| Crystal | Space group | System | Functional | Remark | Result | expt. |
|---|---|---|---|---|---|---|
| MgRh3In2 | P-3m1 | (10-10) surface, 11.6 Å film | MACE-MPA-0 (machine-learned potential) | - | surface energy σ 1.64 J/m² | - |
| Ga₂AlB₂P₅ | Cm | - | r²SCAN | - | photon energy at which the absorption coefficient reaches 10 μm⁻¹ 3.281 eV; reflectance R at λ = 589 nm 29.68 %; n(589 nm) 3.394; extinction coefficient κ (λ = 589 nm) 0.023; n(193 nm) 1.907; extinction coefficient κ (λ = 193 nm) 3.224 | - |
| AcScTeO₆ | P312 | - | PBEsol | - | Debye characteristic temperature from elastic data 390.1 K | - |
| chalcopyrite CuInS₂ | I4̄2d | substitutional tellurium impurity at the copper site, 1 in 8 | HSE06 | doubtful: a missing or small moment may come from starting with too little spin, or none | calculated widest band gap in the vicinity of the Fermi level 0.795 eV; calculated electronic gap between occupied and empty levels 0.000 eV | undoped CuInS2 (chalcopyrite, I-42d): band gap = 1.53 eV (300 K) |
| V₃Mo(0 0 1) | Cmcm | 6.4 Å film | r²SCAN | - | work function Φ 4.85 eV | - |
| Y₃Pd₂(1 0 0) | P4/mbm | 7.7 Å film | PBEsol | - | surface energy σ 1.31 J/m² | - |
| La₄CSe₃ | P2/c | - | r²SCAN+D3(BJ)-ATM | - | D(E) averaged from about 0.4 eV below to about 0.4 eV above EF 0.386 states/eV per atom | - |
| TiSn₂PtSe₈ | P3m1 | neutral tin monovacancy (site 2 of 2), 36-atom cell | rVV10 | doubtful: the moment doesn't fit the electron count, so bands are partly filled on this k-mesh | total spin moment ms of the cell 1.12 Bohr magnetons; highest spin moment of any atom 0.158 Bohr magnetons | - |
| Cd₅S₃Se₂ | C2 | - | r²SCAN | - | unit cell dimension a 13.36 Å; lattice parameter b 5.980 Å; lattice parameter c 9.450 Å | - |
| Cu3AlTe4 | P-43m | - | PBEsol | - | D(E) averaged from about 0.4 eV below to about 0.4 eV above EF 0.430 states/eV per atom | - |
| Hf₅NbN₆ | R32 | - | r²SCAN+rVV10 | - | D(E) averaged from about 0.4 eV below to about 0.4 eV above EF 0.271 states/eV per atom | - |
| InMnI3 | - | (110) film, about 8 Å thick (on the ordered crystal's own axes) | HSE12 | not the ground state | conduction band minimum below the vacuum level 3.28 eV | - |
| ZrTi₃Co₄Ge₄ | Pm | - | PBEsol | - | D(E) averaged from about 0.4 eV below to about 0.4 eV above EF 0.769 states/eV per atom; energy of mixing ΔE_mix (reference states: ZrCoGe and TiCoGe, both in space group Pnma) 10.33 meV/atom | - |
| Ti3C2O | C2/m | (010) surface, 4.5 Å film | HISS | doubtful: it includes the strain energy of another functional's geometry | surface energy σ 2.89 J/m² | - |
| Ge2Si3C3 | Pm | - | r²SCAN | - | unit cell dimension a 4.791 Å; lattice parameter b 3.145 Å; lattice parameter c 6.915 Å | - |
| WRuCu₂Al₆ | Amm2 | - | PET-OMAD-S (machine-learned potential) | - | bulk elastic modulus 138 GPa | - |
| Ir₅Pt(1 0 0) | Cmmm | 5.8 Å film | PBEsol | - | work function Φ 5.57 eV | - |
| BaB2VO6 | R-3 | Be substituting for B, 1 in 8 | HSE06 | doubtful: it includes the strain energy of another functional's geometry | substitution energy E_sub 2.06 eV | - |
| BaSr₂Lu₂O₅Te | I4mm | - | MACE-MPA-0 (machine-learned potential) | - | E_form -3.04 eV/atom | - |
| AgSbHF5 | I4mm | - | HSE06 | - | calculated energy band gap 3.37 eV | - |
| AuGaSe₂(1 0 1) | P4₂/m | 4.4 Å film | PBEsol | - | surface energy σ 0.29 J/m² | - |
| Zr₃NbO | R3̄m | substitutional fluorine impurity at the oxygen site, 1 in 7 | r²SCAN+D3(BJ)-ATM | - | D(E) averaged from about 0.4 eV below to about 0.4 eV above EF 0.785 states/eV per atom | - |
| PbSe(101̄0) | P6₃/mmc | 10.9 Å film | PBEsol | - | conduction band minimum below the vacuum level 4.43 eV | PbSe (Fm-3m): electron affinity = 4.2 eV |
| K2PbHgCl6 | R3 | Sr substituting for K (site 2 of 2), 1 in 6 | r²SCAN+rVV10 | - | total spin moment ms of the cell 1 Bohr magnetons; highest spin moment of any atom 0.412 Bohr magnetons | - |